{"formula": "InVCSn", "sg": "P3m1", "xc": "GGA-PBE", "ρ_calc [g/cm³]": 6.107, "average nearest-neighbor distance [Å]": 2.163, "cell parameter a [Å]": 3.501, "lattice parameter c [Å]": 7.593, "⟨d_NN⟩ (In site, 3-fold coordination) [Å]": 2.194}
{"formula": "CdPSe3", "sg": "R-3", "case": "-2% biaxial strain in the (0001) plane", "xc": "r²SCAN+D3(BJ)", "lattice strain perpendicular to the (0001) planes [%]": 1.350}
{"formula": "ZnSiN2", "sg": "R-3m", "case": "+1.8% shear strain between [0001] and [11-20]", "xc": "GGA-PBE", "conduction-band effective mass [m₀]": 0.40}
{"formula": "scandium aluminate", "sg": "R3c", "xc": "GGA-PBEsol", "V/N [Å3/atom]": 9.8, "measured": "ScAlO3 (Pnma): volume 9.30 Å³/atom (293 K, diffraction)"}
{"formula": "WAsBr", "case": "nanosheet, under an in-plane biaxial strain of +0.5%", "xc": "DFT-LDA", "remark": "doubtful", "electronic DOS in a window of about ±0.2 eV centered on the Fermi energy [states/eV per atom]": 0.249}
{"formula": "TaTiO₄", "sg": "P4̄2₁m", "xc": "GGA-PBEsol", "remark": "doubtful", "electronic DOS in a window of about ±0.4 eV centered on the Fermi energy [states/eV per atom]": 0.468, "spin polarization near E_F [%]": 47.00}
{"formula": "lithium monoboride", "sg": "P6₃/mmc", "case": "shear strain of +6.75% between the [0001] and [11̄00] directions", "xc": "GGA-PBEsol", "electronic DOS in a window of about ±0.2 eV centered on the Fermi energy [states/eV per atom]": 0.143, "E_strained − E_unstrained [meV atom⁻¹]": 1.125, "shear stress σ_s [GPa]": 0.477}
{"formula": "ordered Sn₀.₅Ge₀.₅Se", "case": "nanosheet, +3.2% in-plane uniaxial strain perpendicular to the shortest lattice vector", "xc": "GGA-PBE", "E_strained − E_unstrained [meV atom⁻¹]": 1.187, "in-plane uniaxial stress (+ tensile, − compressive) [N/m]": 0.283}
{"formula": "KLaO2", "sg": "R-3m", "case": "+2.4% biaxial strain in the (10-10) plane", "xc": "PET-OMat-S+D3(BJ) (machine-learned potential)", "V/N [Å3/atom]": 19.0, "measured": "unstrained KLaO2 (R-3m): volume 18.49 Å³/atom (diffraction)"}
{"formula": "NaH", "sg": "Fm-3m", "case": "+2% biaxial strain in the (001) plane", "xc": "PBE+D3(BJ)", "remark": "doubtful", "lowest ω_opt(Γ) (< 0 if imaginary) [1/cm]": 511.3}
{"formula": "La2ZnZrO6", "sg": "Fm-3m", "xc": "DFT-LDA", "conduction-band effective mass [m₀]": 0.67}
{"formula": "Al₃BN₄", "sg": "P4̄3m", "xc": "GGA-PBE", "static k value": 10.0}
{"formula": "La₂AgGaSb₄", "sg": "P4̄m2", "xc": "LAK", "electronic DOS in a window of about ±0.2 eV centered on the Fermi energy [states/eV per atom]": 0.342}
{"formula": "WMoS4", "sg": "P-6m2", "xc": "PET-OMat-S+D3(BJ) (machine-learned potential)", "formation energy from the elements [eV atom⁻¹]": -0.98}
{"formula": "Co₃Ni₃Cd₂N₂", "sg": "P4mm", "xc": "DFT-LDA", "magnetic moment [μ_B/atom]": 0.31}
{"formula": "α-chromium", "xc": "CHGNet 0.3.0 (machine-learned potential)", "V/N [Å3/atom]": 11.7, "measured": "volume 11.99 Å³/atom (diffraction)"}
{"formula": "MgMnZnN₃", "sg": "Cc", "xc": "GGA-PBEsol", "electronic DOS in a window of about ±0.4 eV centered on the Fermi energy [states/eV per atom]": 0.253, "spin polarization near E_F [%]": 9.20, "maximum spin magnetic moment on a single atom [μB]": 1.705}
{"formula": "zinc blende indium antimonide", "case": "-1% strain applied along the [111] axis", "xc": "r²SCAN+rVV10", "E_strained − E_unstrained [meV atom⁻¹]": 0.774, "axial stress under uniaxial loading (tensile positive) [GPa]": -0.711}
{"formula": "MoTeO₆", "sg": "Pmn2₁", "xc": "rev-vdW-DF2", "V/N [Å3/atom]": 12.2}
{"formula": "ordered HgS₀.₂₅Se₀.₂₅Te₀.₅", "sg": "R3m", "case": "same cell size and shape as Cd₄SSeTe₂", "xc": "LAK", "computed E_gap [eV]": 0.00}
{"formula": "ordered InP₀.₈As₀.₂", "sg": "Imm2", "case": "+3% strain applied along the [010] axis", "xc": "PBE+D4", "computed E_g^dir [eV]": 0.203}
{"formula": "WMoTe4", "sg": "C2/m", "case": "-0.8% uniaxial strain along [001]", "xc": "rev-vdW-DF2", "V/N [Å3/atom]": 25.3}
{"formula": "Cd4SeTe3", "sg": "P3m1", "case": "+2% biaxial strain in the (0001) plane, other dimensions held", "xc": "HSE06@PBE", "computed E_gap [eV]": 0.98}
{"formula": "Ti₄C₃N", "sg": "Pm3̄m", "case": "+3% strain applied along the [001] axis", "xc": "GFN1-xTB (tight binding)", "lowest ω_opt(Γ) (< 0 if imaginary) [1/cm]": 199.5}